With AM05, we obtain for calcite-type FeCO3 a lattice constant a of 4.679 Å and a c-axis lattice parameter of 14.992 Å. Experiment gives FeCO3 (R-3c) a = 4.689, c = 15.373 Å (siderite, calcite type).

With r2SCANh, we obtain for C1 O3 Rb2 (P2_1/c, monoclinic) a lattice constant a of 5.855 Å, a cell length b of 10.025 Å, a c-axis lattice parameter of 7.394 Å and a unit cell parameter beta of 98.19 deg.

With DFT (r2SCAN), we obtain for D022 TiAl3 a lattice constant a of 3.824 Å and a c-axis lattice parameter of 8.562 Å. Measurements on TiAl3 (I4/mmm) find a = 3.84, c = 8.58 Å (D0_22).

Calculations on Cl4 Zr1 (P2/c, monoclinic) with revPBE (remark: it relaxed far from the starting structure) yield a lattice constant a of 8.006 Å, a cell length b of 9.590 Å, a c-axis lattice parameter of 6.471 Å and a unit cell parameter beta of 100.16 deg. Measurements on it find a = 6.361, b = 7.407, c = 6.256 Å (X-ray diffraction, on the paper's own axes).

Calculations on D024 HfPd3 with OFR2 yield a lattice constant a of 5.589 Å and a c-axis lattice parameter of 9.170 Å. As measured, HfPd3 (P63/mmc) has a = 5.606, c = 9.211 Å (TiNi3 type).

With PBE+D3, we obtain for foordite SnNb2O6 a lattice constant a of 17.176 Å, a cell length b of 4.893 Å, a c-axis lattice parameter of 5.603 Å and a unit cell parameter beta of 91.41 deg. As measured, SnNb2O6 (C2/c) has a = 17.12 Å (film, 20 nm, X-ray diffraction, on the paper's own axes).

With MS2, we obtain for B4 Be4 Na2 O11 (P1, triclinic) a lattice constant a of 8.824 Å, a cell length b of 12.724 Å, a c-axis lattice parameter of 15.205 Å, a unit-cell parameter α of 89.99 deg, a unit cell parameter beta of 89.98 deg and a lattice angle γ of 69.63 deg.

Calculations on γ-Ag2WO4 (Fd-3m, cubic) with B3LYP yield a lattice constant a of 9.552 Å. As measured, Ag2WO4 (Fd-3m) has a = 9.35 Å (powder).

Calculations on ε-Cu3Sn (Cmcm, orthorhombic) with PBE0 yield a lattice constant a of 5.391 Å, a cell length b of 48.690 Å and a c-axis lattice parameter of 4.368 Å. When it is measured, a = 5.519, b = 47.768, c = 4.332 Å (293 K, diffraction, on the paper's own axes).

With revTPSS, we obtain for Al1 Ca1 N3 Si1 (Cc, monoclinic) a lattice constant a of 9.890 Å, a cell length b of 5.667 Å, a c-axis lattice parameter of 5.053 Å and a unit cell parameter beta of 90.15 deg.

Calculations on α-Bi2O3 with B3LYP yield a lattice constant a of 5.922 Å, a cell length b of 8.693 Å, a c-axis lattice parameter of 7.672 Å and a unit cell parameter beta of 113.38 deg. Experiment gives Bi2O3 (P21/c) a = 5.849, b = 8.166, c = 7.51 Å (monoclinic alpha, P21/c setting, on the paper's own axes).

Calculations on Cl7 Nb3 Se5 (P2_1/m, monoclinic) with DFT (r2SCAN) yield a lattice constant a of 8.069 Å, a cell length b of 12.709 Å, a c-axis lattice parameter of 8.299 Å and a unit cell parameter beta of 108.28 deg.

With DFT-PBE, we obtain for Ag2 Ba1 S4 Sn1 (I222, orthorhombic) a lattice constant a of 6.856 Å, a cell length b of 7.348 Å and a c-axis lattice parameter of 8.297 Å. As measured, it has a = 6.885, b = 7.122, c = 8.136 Å (single crystal, single-crystal X-ray diffraction, on the paper's own axes).

With rVV10, we obtain for Ga2Sn2S5 (Pna21) a lattice constant a of 12.642 Å, a cell length b of 6.317 Å and a c-axis lattice parameter of 11.009 Å. As measured, Ga2Sn2S5 (Pna21) has a = 12.41, b = 6.22, c = 10.88 Å (diffraction, on the paper's own axes).

With AM05, we obtain for Th3P4-type La3S4 a lattice constant a of 8.621 Å. When it is measured, a = 8.73 Å (diffraction).

Calculations on hydrophilite (CaCl2) with optB88-vdW yield a lattice constant a of 6.167 Å, a cell length b of 6.478 Å and a c-axis lattice parameter of 4.126 Å. In experiments on it, a = 6.24, c = 4.2 Å (on the paper's own axes).

With revPBE+D3, we obtain for Bi1 O12 Pb3 V3 (Cc, monoclinic) a lattice constant a of 10.811 Å, a cell length b of 15.284 Å, a c-axis lattice parameter of 9.355 Å and a unit cell parameter beta of 125.29 deg.

With rev-vdW-DF2, we obtain for tetragonal LaC2 (I4/mmm, tetragonal) a lattice constant a of 3.920 Å and a c-axis lattice parameter of 6.562 Å. As measured, it has a = 3.94, c = 6.572 Å (body-centred tetragonal).

With PBE+D3, we obtain for full-Heusler Co2TiSi a lattice constant a of 5.683 Å. In the lab, it shows a = 5.729 Å (powder X-ray diffraction).

With r2SCAN+rVV10, we obtain for zinc-blende BeSe a lattice constant a of 5.148 Å. As measured, it has a = 5.139 Å (sphalerite, 298 K).

With DFT-PBEsol, we obtain for K2FeGe3Se8 (P21) a lattice constant a of 7.392 Å, a cell length b of 12.136 Å, a c-axis lattice parameter of 17.434 Å and a unit cell parameter beta of 95.85 deg.

With DFT (r2SCAN), we obtain for Cu1 La1 O1 S1 (P4/nmm, tetragonal) a lattice constant a of 3.989 Å and a c-axis lattice parameter of 8.545 Å. In experiments on it, a = 4, c = 8.53 Å.

With BLYP, we obtain for B2 C1 Ni2 Y1 (I4/mmm, tetragonal) a lattice constant a of 3.590 Å and a c-axis lattice parameter of 10.522 Å. In experiments on it, a = 3.529, c = 10.538 Å (300 K).

Calculations on Ga4 Se7 Sn1 (Pc, monoclinic) with r2SCAN+D4 yield a lattice constant a of 7.604 Å, a cell length b of 6.688 Å, a c-axis lattice parameter of 13.065 Å and a unit cell parameter beta of 106.75 deg. Experiment gives Ga4 Se7 Sn1 (Pc) a = 7.577, b = 6.666, c = 13.023 Å (293 K, X-ray diffraction, on the paper's own axes).

Calculations on rock-salt RbBr (Fm-3m, cubic) with DFT-PBE yield a lattice constant a of 7.018 Å. Experimentally, it has a = 6.889 Å (fcc, 298 K).

With DFT-PBEsol, we obtain for Cs1 Ge1 Se4 Sm1 (P2_12_12_1, orthorhombic) a lattice constant a of 6.709 Å, a cell length b of 7.028 Å and a c-axis lattice parameter of 18.279 Å. Measurements on it find a = 6.707, b = 7.067, c = 18.334 Å (298 K, diffraction, on the paper's own axes).

Calculations on Ga4 Ge1 Pb4 S12 (P-42_1c, tetragonal) with r2SCAN+rVV10 yield a lattice constant a of 12.678 Å and a c-axis lattice parameter of 6.110 Å. Experiment gives it a = 12.673, c = 6.128 Å.

With r2SCAN+D4, we obtain for green phase BaDy2CuO5 a lattice constant a of 12.119 Å, a cell length b of 5.643 Å and a c-axis lattice parameter of 7.116 Å. Experiment gives it a = 12.248, b = 5.66, c = 7.173 Å (diffraction, on the paper's own axes).

Calculations on monoclinic Li2ZrO3 with DFT (LDA) yield a lattice constant a of 5.229 Å, a cell length b of 8.936 Å, a c-axis lattice parameter of 5.296 Å and a unit cell parameter beta of 111.06 deg. In the lab, it shows a = 5.422, b = 9.022, c = 5.419 Å (neutron powder diffraction, on the paper's own axes).

With DFT (r2SCAN), we obtain for B3 BeS a lattice constant a of 4.872 Å. In experiments on it, a = 4.85 Å (zincblende, 298 K).

Calculations on Heusler Pd2HfGa with r2SCAN+D3 yield a lattice constant a of 6.343 Å.

Calculations on PtS (P42/mmc) with revTPSS yield a lattice constant a of 3.481 Å and a c-axis lattice parameter of 6.134 Å. As measured, it has a = 3.47, c = 6.11 Å (cooperite, 298 K, X-ray diffraction).